Calculated properties

We ran r²SCAN on Nb$_{2}$CAs MAX phase [No. 194] ((0001) plane strained biaxially by -2.4%) and found that its density of electronic states g(E) within roughly 0.2 eV on either side of the Fermi level is 0.368 states/eV per atom, its elastic strain energy is 17.59 meV atom⁻¹ and its direction-averaged in-plane stress σ$_{ip}$ (positive for tension) is -7.578 GPa.

When the cobalt nickel cadmium carbide Co$_{3}$Ni$_{3}$Cd$_{2}$C$_{2}$ [No. 47] is calculated with MACE-MPA-0 (machine-learned potential), the formation energy is 0.10 eV/atom.

We ran GGA-PBE on the lithium nickel niobium oxide Li$_{2}$Ni$_{3}$NbO$_{8}$ [No. 186] ((0001) plane strained biaxially by -3%) and found that its lattice strain perpendicular to the (0001) planes is 2.650 %.

When AgCu2Au [P3m1] (-2.4% biaxial strain in the (10-10) plane) is calculated with revPBE, the V/N is 15.3 A^3/atom.

When Ruddlesden-Popper Sr2HfO4 [I4/mmm] is calculated with LAK (remark: doubtful: it includes the strain energy of another functional's geometry), the formation energy is -3.54 eV/atom.

When the molybdenum hafnium nitride MoHf$_{3}$N$_{4}$ [No. 166] (under 1.5 GPa) is calculated with r²SCAN, the lattice constant a is 3.185 Å, the cell length c is 30.54 Å, the D$_{calc}$ is 12.77 g/cc, the average nearest-neighbor distance is 2.223 Å and the average nearest-neighbor distance at the 6-coordinate Mo site is 2.227 Å.

We ran MACE-MPA-0 (machine-learned potential) on the lead tin titanium oxide Pb$_{2}$SnTiO$_{6}$ [No. 99] and found that its relative energy E$_{rel}$ (reference: P4/mmm structure) is -25.31 meV atom⁻¹.

We ran AM05 on CsCl-type IrAl (under 7.5 GPa) and found that its computed E$_{g}$ is 0.00 eV.

We ran GGA-PBEsol on the cadmium gallium nitride Cd$_{3}$GaN [No. 221] and found that its isotropically averaged Drude plasma energy is 5.108 eV, its (ρλ)_avg over directions is 10.69 10⁻¹⁶ Ω m², its Poisson's ratio (Hill) is 0.417, its polycrystalline longitudinal elastic wave velocity v$_{l}$ is 3.520 km/s, its transverse acoustic velocity v$_{T}$ in polycrystalline form is 1.327 km/s and its θ$_{D}$ from elastic constants is 168.1 K.

When the hafnium tungsten titanium carbide HfWTi$_{2}$C$_{4}$ [No. 12] is calculated with GGA-PBE, the lattice constant a is 10.34 Å, the b lattice parameter is 3.128 Å, the cell length c is 5.421 Å, the D$_{calc}$ is 9.745 g/cc, the average nearest-neighbor distance is 2.182 Å and the β angle of the conventional unit cell is 100.2 degrees.

We ran GGA-PBE on the ruthenium niobium oxide RuNbO$_{4}$ [No. 14] and found that its net magnetic moment μ is 0.05 μB per atom.

When SrCaCo2O4 [I4/mmm] is calculated with PBE+U, the net magnetic moment μ is 0.68 μB per atom.

We ran PBEsol+SOC on CdZnSSe [No. 25] and found that its computed E$_{g}$^dir is 0.704 eV. As measured, Cd0.5Zn0.5S0.5Se0.5 (wurtzite, P63mc) has a band gap of 2.45 eV (film, 300 K, optical transmission).

When the aluminum antimonide AlSb is calculated with r²SCAN, the Voigt–Reuss–Hill shear modulus is 32.33 GPa, the E$_{VRH}$ is 81.30 GPa, the elastic tensor component C$_{11}$ is 86.01 GPa, the elastic tensor component C$_{12}$ is 40.73 GPa and the elastic tensor component C$_{44}$ is 41.05 GPa. Experimentally, AlSb (F-43m) has a shear modulus of 33 GPa (polycrystal, 298 K), a Young's modulus of 79.4 GPa (zincblende, isotropic polycrystal average), a C11 of 87.69 GPa (single crystal, 298 K), a C12 of 43.41 GPa (single crystal, 298 K) and a C44 of 41.5 GPa (single crystal, 298 K, adiabatic).

We ran GFN1-xTB (tight binding) on the indium phosphide InP (under uniaxial strain of +0.75% in the [110] direction) and found that its elastic strain energy is 0.332 meV atom⁻¹ and its uniaxial tensile stress (negative in compression) is 0.540 GPa.

When LaCo$_{2}$BO$_{6}$ [No. 155] is calculated with GGA-PBE (remark: doubtful), the cell length c is 14.41 Å.